ordered Si$_{0.5}$Sn$_{0.5}$ in Pmma, no. 51 by GFN1-xTB (tight binding) (remark: without LO-TO splitting) -> highest Γ-point phonon frequency 465 cm-1
InB$_5$N$_6$ in Amm2, no. 38 by HSE06@PBE -> computed minimum direct energy gap 2.233 eV
BP (boron monophosphide) in Fm-3m, no. 225 by DFT (PBE) -> E$_{form}$ 0.64 eV per atom; vs measured: BP (F-43m): formation enthalpy -115 kJ/mol (give or take 0.024, from β-rhombohedral boron and white phosphorus, at 298 K, by fluorine combustion calorimetry)
Nb$_6$CN$_5$ in P2/m, no. 10 by DFT (PBEsol) -> cell parameter a 5.381 Å, lattice parameter b 3.101 Å, cell length c 7.616 Å, density ρ 8.355 g/cm3, average nearest-neighbor distance 2.178 Å, lattice parameter β (conventional cell) 90.02 deg
lime (CaO) by DFT (PBE) -> electron band mass 0.57 m_e; vs measured: CaO (phase not stated): electron mass 0.5 m_e (700 K, Hall mobility)
Sn$_4$GeSi$_7$ in Pm, no. 6, ε$_{biax}$ = -1% in the (001) plane by GFN1-xTB (tight binding) -> volume per atom 24.8 Å^3/atom
InAl$_2$ in I4/mmm, no. 139, at 4 gigapascals by revPBE -> Fermi velocity averaged over the Fermi surface 12.44 10⁵ m/s
Fe2CoNiB4 in Pm by MACE-MPA-0 (machine-learned potential) -> E$_{form}$ -0.33 eV per atom
PdNiSi$_2$ in P2$_1$/m, no. 11, ε$_{biax}$ = +0.5% in the (001) plane by PET-OMAD-S (machine-learned potential) -> energy difference ΔE with respect to the unstrained lattice 0.462 meV/atom, average in-plane stress (tensile positive) 1.129 GPa
rutile tin(IV) oxide in P4$_2$/mnm, no. 136, ε$_{biax}$ = +1.6% in the (001) plane by HSE06@PBE -> computed energy gap 2.56 eV; vs measured: unstrained SnO2 (P42/mnm): band gap 3.6 eV (bulk)
GeTiCSn in P3m1, no. 156 by AM05 -> electronic density of states near the Fermi level (within about 0.2 eV) 0.688 states/eV per atom, Fermi velocity averaged over the Fermi surface 2.750 10⁵ m/s
ZrSi2O6 in C222 by DFT (PBEsol) -> electron band mass 0.62 m_e
Na$_5$LiSe$_6$ in P-62m, no. 189 by r²SCAN+rVV10 (remark: doubtful: it includes the strain energy of another functional's geometry) -> E$_{form}$ -0.97 eV per atom
CuAl in P-6m2 by DFT (PBEsol) -> electronic density of states near the Fermi level (within about 0.2 eV) 0.242 states/eV per atom, Fermi velocity averaged over the Fermi surface 8.508 10⁵ m/s
ordered W$_{0.5}$Mo$_{0.5}$O$_3$ in P2$_1$, no. 4, +3% [010] uniaxial strain by DFT (PBEsol) -> volume per atom 14.0 Å^3/atom
MoSSe in P-6m2, no. 187, ε$_{biax}$ = -0.75% in the (0001) plane by DFT-LDA -> electron band mass 0.49 m_e
GeSi2 in P-3m1 by DFT (PBE) -> cell parameter a 3.926 Å, cell length c 9.613 Å, density ρ 3.333 g/cm3, average nearest-neighbor distance 2.386 Å
Ru$_3$MnO$_8$ in C2/m, no. 12 by PET-OMat-S (machine-learned potential) -> lowest optical phonon frequency at Γ (imaginary shown as negative) 173.6 cm-1
SnGe in F-43m by RPBE -> bulk elastic modulus 42 GPa
ordered Cd$_{0.5}$Zn$_{0.5}$Se in P6$_3$mc, no. 186, ε$_{biax}$ = +3% in the (0001) plane by Stillinger-Weber (force field) -> volume per atom 26.0 Å^3/atom
ScFe$_2$Al$_2$O$_7$ in C2/c, no. 15 by r2SCAN meta-GGA -> largest local magnetic moment (spin contribution) 3.870 μB
In$_4$AsN$_3$ in P-43m, no. 215, -1.5% [001] uniaxial strain by DFT-LDA -> energy difference ΔE with respect to the unstrained lattice 0.800 meV/atom, σ (uniaxial, tension positive) -0.990 GPa
CrNb$_3$C$_2$N$_2$ in P-6m2, no. 187 by DFT (PBE) (remark: not the ground state) -> lowest optical phonon frequency at Γ (imaginary shown as negative) 74.49 cm-1
Cd4S3Se in Pmm2, +1.6% biaxial strain in the (001) plane by DFT (PBE) -> computed minimum direct energy gap 0.806 eV
Ni$_6$MoSi$_6$ in P6/mmm, no. 191, ε$_{biax}$ = -1.2% in the (0001) plane by DFT (PBE) -> cell parameter a 4.819 Å, cell length c 7.572 Å, density ρ 6.725 g/cm3, average nearest-neighbor distance 2.378 Å, minimum distance from Ni to its nearest neighbors 2.345 Å, maximum distance from Ni to its first-shell neighbors 2.500 Å
La$_2$CoSnO$_6$ in Fm-3m, no. 225 by DFT (PBE) -> E$_{form}$ -2.16 eV per atom
Na$_2$Ge$_2$Se$_5$ in Cmcm, no. 63, -1.6% [010] uniaxial strain by DFT (PBEsol) -> cell parameter a 13.44 Å, lattice parameter b 13.16 Å, cell length c 11.00 Å, density ρ 4.004 g/cm3, average nearest-neighbor distance 2.489 Å, minimum distance from Se to its nearest neighbors 2.304 Å; vs measured: Na2Ge2Se5 (Cmcm): a = 13.507, b = 13.363, c = 11.034 Å (diffraction, on the paper's own axes); unstrained Na2Ge2Se5 (orthorhombic, first modification): density 4.07 g/cm³ (X-ray density)
InGaZnO$_4$ (indium gallium zinc oxide) in R3m, no. 160 by DFT (PBE) -> computed minimum direct energy gap 1.269 eV; vs measured: InGaZnO4 (R-3m): band gap 3.27 eV (powder, optical gap)
BaSrHfGeO$_6$ in F-43m, no. 216 by DFT (PBEsol) (remark: without LO-TO splitting) -> highest Γ-point phonon frequency 797 cm-1
CsKO in F-43m, +1.6% biaxial strain in the (111) plane by DFT (PBE) -> volume per atom 27.3 Å^3/atom
YGaSe2H2 in Pmm2 by PET-MAD-S 1.6 (machine-learned potential) -> lowest optical phonon frequency at Γ (imaginary shown as negative) -740.1 cm-1
InGa$_2$AlO$_6$ in Cm, no. 8 by MACE-MPA-0 (machine-learned potential) -> E$_{form}$ -2.20 eV per atom